Calculated properties

## wurtzite cadmium sulfide (P6₃mc, #186)
PBE+D4 results
remark: without LO-TO splitting
highest zone-center phonon frequency: 295 cm⁻¹
experiment: CdS (F-43m): highest zone-centre phonon = 246 cm⁻¹ (film, 4.1 nm, 100 K, in situ resonant Raman)

## Cd4HgZnS6 (Cm), at 2 GPa
Stillinger-Weber (force field) results
volume: 23.3 Å³ per atom

## orthorhombic InSnO₃Br (Pmmm, #47)
MACE-MPA-0 (machine-learned potential) results
remark: without LO-TO splitting
highest zone-center phonon frequency: 603 cm⁻¹

## tetragonal ordered Ga₀.₂₅Al₀.₇₅P₀.₅Sb₀.₅ (P4̄m2, #115)
GGA-PBE results
hole mass (harmonic mean over directions): 0.197 m_e
shear modulus (Hill average): 36.07 GPa
Young's modulus (Hill average): 90.75 GPa
elastic constant C11: 119.7 GPa
elastic constant C12: 25.33 GPa

## cubic thorium (Im3̄m, #229)
GGA-PBEsol results
volume: 30.6 Å³ per atom
experiment: volume = 34.71 Å³/atom (diffraction)

## orthorhombic ordered Sn₀.₅Si₀.₅O₂ (Cmmm, #65)
rigid-ion Morse (force field) results
remark: without LO-TO splitting
highest zone-center phonon frequency: 939 cm⁻¹

## NaCl-type lutetium nitride
SevenNet-l3i5 (machine-learned potential) results
volume: 13.4 Å³ per atom
experiment: volume = 13.53 Å³/atom (diffraction)

## rhombohedral ordered GaSe₀.₅S₀.₅ (R3m, #160), under 1.5 GPa
HSE06@PBE results
calculated band gap: 1.69 eV

## monoclinic Ti₃GeO₈ (C2, #5)
GGA-PBEsol results
lowest optical phonon at the zone centre (negative if imaginary): -26.99 cm⁻¹
mean electronic relative permittivity: 2.932
long-wavelength refractive index (mean over directions): 1.712

## monoclinic ordered Mg₀.₁₂₅Cd₀.₁₂₅Zn₀.₇₅O (Cm, #8), +1% equibiaxial strain in (001)
MACE-MPA-0 (machine-learned potential) results
energy relative to the unstrained cell: 1.232 meV/atom
mean in-plane stress, positive in tension: 1.539 GPa

## tetragonal Li₂PbTa₂O₇ (I4/mmm, #139)
MACE-MPA-0 (machine-learned potential) results
remark: without LO-TO splitting
highest zone-center phonon frequency: 757 cm⁻¹

## monoclinic Zr₂TiPtSi₄ (Pm, #6), +2% equibiaxial strain in (100)
r²SCAN results
density of states within about 0.2 eV of the Fermi level: 0.506 states/eV per atom
energy relative to the unstrained cell: 6.179 meV/atom
mean in-plane stress, positive in tension: 2.526 GPa

## hexagonal tin carbide (P6₃mc, #186), uniaxial [11̄00] strain of +1.5%
WC results
volume: 16.5 Å³ per atom

## CsCl-type RuSi (Pm-3m)
SevenNet-l3i5 (machine-learned potential) results
longitudinal speed of sound in a polycrystal: 6.650 km/s
transverse speed of sound in a polycrystal: 2.906 km/s
elastic Debye temperature: 418.7 K

## cubic Ti₃Fe₅ (Im3̄m, #229), -3% equibiaxial strain in (001)
BLYP results
calculated band gap: 0.00 eV

## orthorhombic Sn₂CSe₆ (C222, #21), under 4.5 GPa
DFT-LDA results
volume: 28.2 Å³ per atom

## WZ indium phosphide
AM05 results
calculated smallest direct gap: 0.687 eV
experiment: InP (P63mc): band gap = 1.42 eV (nanostructure, 300 K, photoluminescence)

## orthorhombic ordered LaCl₁.₅I₁.₅ (Amm2, #38), uniaxial [100] strain of +1.5%
PBE+D3(BJ) results
longest distance from I to its first shell of neighbours: 3.903 Å
mean transverse strain: -0.335 %

## orthorhombic WNbSi₂ (Immm, #71)
GGA-PBE results
calculated band gap: 0.00 eV

## AgLiSO4 (P63)
MACE-MPA-0 (machine-learned potential) results
volume: 13.4 Å³ per atom

## monoclinic PtNiGe₂ (P2₁/m, #11)
GGA-PBEsol results
density of states within about 0.2 eV of the Fermi level: 0.351 states/eV per atom

## ordered Ga₀.₅In₀.₅SbTe₃, ultrathin sheet
DFT-LDA results
remark: doubtful
work function: 4.88 eV

## β-lutetium borate, +2% (0001) biaxial strain, out-of-plane dimension fixed
r²SCAN results
mean distance to the nearest neighbour: 1.567 Å
shortest distance from O to its first shell of neighbours: 1.390 Å
longest distance from O to its first shell of neighbours: 1.390 Å

## hexagonal MgBi₂ (P6/mmm, #191)
r²SCAN results
remark: doubtful: the cell is unstable against strain in DFT
elastic constant C11: 45.75 GPa
elastic constant C12: 64.99 GPa
elastic constant C13: 21.23 GPa
elastic constant C33: 124.7 GPa
elastic constant C44: -3.61 GPa

## ilmenite-type MgSnO3 (R-3)
r²SCAN+D3(BJ) results
shear modulus (Hill average): 86.81 GPa
Young's modulus (Hill average): 221.4 GPa
elastic constant C11: 313.6 GPa
elastic constant C12: 132.3 GPa
elastic constant C13: 88.33 GPa

## hexagonal tungsten disulfide (P6₃/mmc, #194), +2.4% equibiaxial strain in (0001)
PBE+D3(BJ) results
energy relative to the unstrained cell: 17.58 meV/atom
mean in-plane stress, positive in tension: 6.677 GPa

## alpha-mercury sulfide
PBE+D3(BJ) results
lowest optical phonon at the zone centre (negative if imaginary): 33.97 cm⁻¹

## monoclinic Rb₂Mn₂FeO₄ (C2/c, #15)
PBE+U results
net magnetic moment: 0.00 μB per atom

## hexagonal aluminum nitride (P6̄m2, #187)
vdW-DF-C09 results
shear modulus (Hill average): 34.82 GPa
Young's modulus (Hill average): 95.24 GPa
elastic constant C11: 349.8 GPa
elastic constant C12: 319.3 GPa
elastic constant C13: 43.03 GPa
experiment: AlN (P63mc): shear modulus = 127 GPa (typical polycrystalline ceramic, density 3.23 g/cm3); AlN (hexagonal, P63mc): Young's modulus = 310 GPa

## tetragonal RbCuTiN₂ (P4̄m2, #115), uniaxial [001] strain of +0.75%
GGA-PBEsol results
remark: doubtful
mean transverse strain: -0.112 %

## rhombohedral ordered Mg₀.₅Zn₀.₅SnO₃ (R3, #146)
GGA-PBE results
mean electron effective mass: 0.22 electron masses

## Sn6Ge5Si (Cm)
PW91 results
formation energy: 0.06 eV per atom